| Compound | Space group | System | Functional | Remark | Result | experiment |
|---|---|---|---|---|---|---|
| Ag4Au4Pd(110) | No. 139 | 12.2-Å-thick slab | PBEsol | - | γ_surf 1.20 J/m2 | - |
| W3Mo3Al2 | R32 | neutral Al-on-Mo antisite, 32-atom cell | rev-vdW-DF2 | - | DOS within ~0.4 eV of E_F 0.459 states/eV per atom | - |
| SnNiCuAg | No. 166 | - | PET-OMat-S (machine-learned potential) | - | volume per atom 15.3 Å^3/atom | - |
| InCuS2(11-20) | No. 160 | 9.7-Å-thick slab | r2SCAN | - | IP 4.72 eV | InCuS2 (I-42d): ionisation energy 5.05 eV |
| K2PbCr2O8 | R-3m | neutral Pb interstitial, 26-atom cell | r2SCAN+rVV10 | - | net spin magnetization integrated over the cell 2 Bohr magnetons; maximum local spin moment 0.772 Bohr magnetons | - |
| Zn2SiO4 | No. 148 | gallium at the zinc position (Ga_Zn) (site 2 of 2), 1 out of 12 | SevenNet-0 (machine-learned potential) | - | substitution energy E_sub 0.12 eV | - |
| BeHgCd3STe4 | No. 6 | - | PBEsol | doubtful: the gap is so narrow that the bands may be inverted | harmonic mean of the directional hole effective masses 0.112 m₀ | - |
| Cu3Ir2 | No. 166 | - | r2SCAN | - | ΔH_f 0.07 eV atom⁻¹ | - |
| FeLaCN | No. 129 | manganese at the iron position (Mn_Fe), 1 out of 8 | r2SCAN | - | lattice constant a 3.622 angstrom; c 7.678 angstrom; ⟨d⟩ from the doped site to its 4 NNs 2.185 angstrom; relative variation of the volume per atom 3.313 % | - |
| Zn4S3Se | Cm | I substituting for S (site 1 of 6), 1 in 12 | HSE06 | - | calculated energy gap between occupied and unoccupied states 0.000 eV | - |
| Pt2S2SeTe | P3m1 | Sb substituting for Te (site 2 of 2), 1 in 6 | rev-vdW-DF2 | - | DOS within ~0.4 eV of E_F 0.213 states/eV per atom | - |
| YScN2 | C2 | P substituting for N (site 1 of 3), 1 in 24 | r2SCAN | - | substitution energy E_sub 2.53 eV | - |
| AlP(001) | No. 136 | 3.9-Å-thick slab | PBEsol | - | IP 5.98 eV | - |
| TiSbSe4 | - | neutral selenium vacancy (V_Se) (next to 1 Sb and 2 Ti) in a sheet, simulation box of 36 atoms | HSE06 | - | DOS within ~0.4 eV of E_F 0.236 states/eV per atom | - |
| Ni2MnSc3 | No. 123 | - | HSE06 | - | calculated E_g 0.00 eV | - |
| Pt2MnZr(100) | No. 139 | 8.0-Å-thick slab | PBEsol | - | work function Φ 4.32 eV | - |
| U2CaSrO8 | No. 10 | neutral uranium vacancy (V_U) (site 1 of 2), simulation box of 24 atoms | PBEsol | - | maximum host-atom displacement 0.814 angstrom | - |
| HgTeSe2 | No. 12 | - | r2SCAN+D3(BJ) | - | ΔH_f -0.13 eV atom⁻¹ | - |
| Y4SiAs2Se | I-4m2 | - | MACE-MPA-0 (machine-learned potential) | - | volume per atom 24.9 Å^3/atom | - |
| CuC2NH2Br | No. 2 | atomically thin sheet, 1 monolayer | HISS | - | calculated E_g 2.31 eV | - |
| Tc2P3 | - | (100) surface slab, around 10 angstroms thick, outermost phosphorus swapped out for antimony | optB86b-vdW | - | work function Φ 4.66 eV | - |
| CsCu3S2 | P-3m1 | neutral Cs vacancy, 36-atom cell, from the pure elements | r2SCAN+rVV10 | - | E_f 3.72 eV | - |
| WV9(010) | No. 11 | 4.2-Å-thick slab | MACE-MPA-0 (machine-learned potential) | - | γ_surf 2.39 J/m2 | - |
| CoLa3(001) | No. 62 | 13.0-Å-thick slab | AM05 | - | DOS within ~0.2 eV of E_F 1.194 states/eV per atom | - |
| PdIrGe2(100) | No. 31 | 10.9-Å-thick slab | LDA | - | DOS within ~0.2 eV of E_F 0.358 states/eV per atom | - |
| SnSr2O4 | No. 138 | sodium at the strontium position (Na_Sr), 1 out of 8 | r2SCAN | - | lattice constant a 5.766 angstrom; c 12.48 angstrom; ⟨d⟩ from the doped site to its 7 NNs 2.687 angstrom; relative variation of the volume per atom -0.403 % | - |
| Zr4CO | No. 10 | - | HSE06 | - | DOS within ~0.4 eV of E_F 0.553 states/eV per atom; G_Hill 73.98 GPa; VRH Young's modulus 190.6 GPa; VRH Poisson's ratio 0.288; longitudinal wave velocity of the polycrystalline aggregate 6.144 km/s; polycrystalline transverse sound velocity 3.353 km/s | - |
| Sc5Ge3 | No. 69 | - | r2SCAN | - | lattice constant a 10.22 angstrom; lattice constant b 10.22 angstrom; c 12.39 angstrom | - |
| BaSrMg4 | F-43m | neutral H interstitial, 24-atom cell, from the pure elements | LDA | doubtful: it includes the strain energy of another functional's geometry | E_f -0.62 eV | - |
| Ga2Zn2Ca2Sr(11-20) | No. 166 | 11.2-Å-thick slab | HSE06 | - | calculated E_g 0.00 eV | - |
| Zn2Cd3Se2Te3(100) | No. 44 | 4.3-Å-thick slab | HSE12s | - | calculated direct band gap 2.519 eV | - |
| Sr2InSbO6 | P21/c | - | DD-r2SCANH | - | calculated widest band gap in the vicinity of the Fermi level 4.776 eV; calculated energy gap between occupied and unoccupied states 4.776 eV | band gap 4.2 eV (powder, diffuse reflectance) |